Calculated properties

Calculations on ordered Al0.5Ga0.5N (R-3m) with B3LYP yield a calculated smallest direct gap of 4.528 eV. Calculations on IrSi2 (Fm-3m) (-1.2% uniaxial strain along [001]) with DFT (PBEsol) yield a lowest optical phonon at the zone centre (negative if imaginary) of 268.0 cm⁻¹. Calculations on In2AlGaO6 (R3) (+2.4% biaxial (0001) strain at constant perpendicular cell length) with PET-OMAD-S+D3(BJ) (machine-learned potential) yield an energy relative to the unstrained cell of 18.77 meV/atom and a mean in-plane stress, positive in tension of 11.06 GPa. Calculations on MoWO6 (P4mm) (-2.4% biaxial strain in the (001) plane, other dimensions held) with SevenNet-0 (machine-learned potential) yield a lowest optical phonon at the zone centre (negative if imaginary) of -149.4 cm⁻¹. With DFT (PBEsol), we obtain for Ga3PAsSb (Imm2) a bulk modulus of 67 GPa. With DFT-LDA, we obtain for Li3Hf2Ir3B (R3m) a density of states within about 0.2 eV of the Fermi level of 0.627 states/eV per atom. Experiment gives GeO2 (P3121) a refractive index of 1.735 (quartz) and a size of the birefringence of 0.04 (hexagonal). Experiment gives GeO2 (P42/mnm) an electronic permittivity of 4.4 (along c). Calculations on α-quartz germanium(IV) oxide with DFT (PBEsol) yield a lowest optical phonon at the zone centre (negative if imaginary) of 118.4 cm⁻¹, a mean electronic relative permittivity of 3.176, a long-wavelength refractive index (mean over directions) of 1.782 and a birefringence (extraordinary less ordinary index) of 0.031. Calculations on Sn2SiGeO8 (Immm) (-2.25% biaxial strain in the (001) plane, other dimensions held) with HSE06@PBE yield a calculated smallest direct gap of 4.006 eV. Calculations on Fe3Co2Pd7 (P-4m2) with RPBE yield a density of states within about 0.4 eV of the Fermi level of 0.746 states/eV per atom, a spin polarisation near the Fermi level of -57.82 % and a largest spin moment on one atom of 3.224 μB. With DFT (PBEsol), we obtain for ordered GaP0.75As0.25 (Cm) ([010] axis strained uniaxially by +3%) a calculated smallest direct gap of 0.920 eV. With DFT (PBEsol), we obtain for Ni2Au3Al3 (P4mm) a density of states within about 0.2 eV of the Fermi level of 0.376 states/eV per atom. When RbF (Fm-3m) is measured, the band gap is 10.3 eV. Calculations on rock-salt RbF (Fm-3m) with PBEsol+D3 yield a calculated smallest direct gap of 5.852 eV. With DFT (PBEsol), we obtain for MgZn2Te3 (Imm2) (+1% (001) biaxial strain) a calculated smallest direct gap of 1.455 eV. Calculations on Cr5Te8 (C2/m) (+2% biaxial (001) strain at constant perpendicular cell length) with DFT (PBE) yield a density of states within about 0.4 eV of the Fermi level of 0.336 states/eV per atom, a spin polarisation near the Fermi level of 18.12 % and a largest spin moment on one atom of 3.369 μB. With MEAM (force field), we obtain for Fe3Co2Mn (P-3m1) (+1.5% (0001) biaxial strain) an energy relative to the unstrained cell of 6.645 meV/atom and a mean in-plane stress, positive in tension of 5.913 GPa. With LAK, we obtain for TiAl (P-6m2) (+2% biaxial strain in the (0001) plane) a volume of 17.4 Å³/atom. With DFT (PBE), we obtain for Co2Cu (I4/mmm) a density of states within about 0.2 eV of the Fermi level of 0.943 states/eV per atom, a mean Fermi velocity of 3.419 10⁵ m/s, a spin polarisation near the Fermi level of -67.41 %, a largest spin moment on one atom of 1.587 μB, a Drude plasma energy (mean over directions) of 6.419 eV and a Drude plasma energy (in the basal plane) of 6.662 eV. With RPBE, we obtain for LaAs (Fm-3m) (on the lattice of LaP) a calculated band gap of 0.00 eV. With PBE+D3(BJ), we obtain for AlB5P6 (P-62m) a calculated band gap of 0.00 eV. Calculations on CaZn3O4 (P3m1) with MACE-MPA-0 (machine-learned potential) yield an energy of formation of -1.85 eV/atom. With DFT (PBE), we obtain for Na2Pd3Ni3Ge4 (P6/mmm) ([0001] axis strained uniaxially by +1%) a volume of 16.8 Å³/atom. With PET-OMat-S (machine-learned potential), we obtain for GeSi2C3 (P6_3mc) (same cell size and shape as SnSi2C3) an elastic constant C44 of 125.9 GPa, a Poisson's ratio (Hill average) of 0.062, a longitudinal speed of sound in a polycrystal of 9.083 km/s, a transverse speed of sound in a polycrystal of 6.206 km/s and an elastic Debye temperature of 869.9 K. Calculations on CuCdZn2O4 (P3m1) with DFT (PBE) yield an energy of formation of -1.02 eV/atom. Calculations on Sn4C3Ge (Amm2) with DFT (PBEsol) yield a density of states within about 0.2 eV of the Fermi level of 0.114 states/eV per atom. With EAM (force field), we obtain for ZrW2 (Fd-3m) (remark: without LO-TO splitting) a top optical phonon of 260 cm-1. Calculations on CdBeSSe (P3m1) with PET-OMAD-S (machine-learned potential) yield an elastic constant C44 of 22.88 GPa, a Poisson's ratio (Hill average) of 0.322, a longitudinal speed of sound in a polycrystal of 4.566 km/s, a transverse speed of sound in a polycrystal of 2.342 km/s and an elastic Debye temperature of 284.8 K. In the lab, Li6NBr3 (Fm-3m) shows a volume of 17.59 Å³/atom (diffraction). Calculations on Li6NBr3 (Fm-3m) with SevenNet-0 (machine-learned potential) yield a volume of 18.7 Å³/atom. Calculations on WMoS2Se2 (P3m1) ([11-20] axis strained uniaxially by -2%) with PBE+D3(BJ) yield a hole mass (harmonic mean over directions) of 1.087 m_e, an energy relative to the unstrained cell of 5.131 meV/atom and a uniaxial stress, positive in tension of -4.464 GPa. With PBE+D3(BJ), we obtain for Ta2WMoSe8 (Pmm2) an energy of formation of -0.70 eV/atom. With DFT (PBEsol), we obtain for InCoF4 (P-43m) (same cell size and shape as InTiF4) a mean distance to the nearest neighbour of 1.944 Å and a mean distance from the Co site to its 4 nearest neighbours of 1.813 Å. Calculations on BaSnN3 (Pm-3m) (at a pressure of 6 GPa) with r2SCAN meta-GGA (remark: without LO-TO splitting) yield a top optical phonon of 707 cm-1. With BLYP, we obtain for B6O (R-3m) (+1.6% uniaxial strain along [1-100]) a mean electron mass of 0.36 m_e.